Computed values

| crystal | symmetry | system | theory | remark | mean atomic volume [Å³/atom] | measured |
|---|---|---|---|---|---|---|
| MgCdZn2O4 | I-4m2 | +3% (001) biaxial strain | PBEsol | - | 11.0 | - |
| coesite (silica) | - | -0.5% (010) biaxial strain | r²SCAN | - | 11.4 | unstrained SiO2 (C2/c): volume 12.71 Å³/atom (diffraction) |
| LaBiO2Se | P21/m | uniaxial strain ∥ [001]: -3% | MACE-MPA-0 (machine-learned potential) | - | 21.2 | - |
| LaNiAl | C2/m | - | MACE-MPA-0 (machine-learned potential) | - | 21.1 | - |
| CuGeSbTe | R3m | - | r²SCAN | - | 27.2 | - |
| manganese aluminum (MnAl) | P4/mmm | at a pressure of 5 GPa | HSE06 | doubtful | 14.2 | - |
| Hg2Zn2S3Se | P3m1 | - | PET-OMat-S (machine-learned potential) | - | 24.3 | - |
| hafnon (hafnium silicate) | - | at a pressure of 15 GPa | WC | - | 10.1 | HfSiO4 (I41/amd) at ambient pressure: volume 10.73 Å³/atom (diffraction) |
| TaWC | Cm | - | HSE06 | - | 12.9 | - |
| Mo2RhNi | P4/mmm | - | r2SCAN+rVV10 | - | 13.6 | - |
| wurtzite zinc sulfide | - | uniaxial strain ∥ [11-20]: +2.4% | Stillinger-Weber (force field) | - | 19.9 | unstrained ZnS (P63mc): volume 19.81 Å³/atom (diffraction) |
| Au3GeS4 | I-42m | - | r2SCAN+SOC | - | 21.7 | - |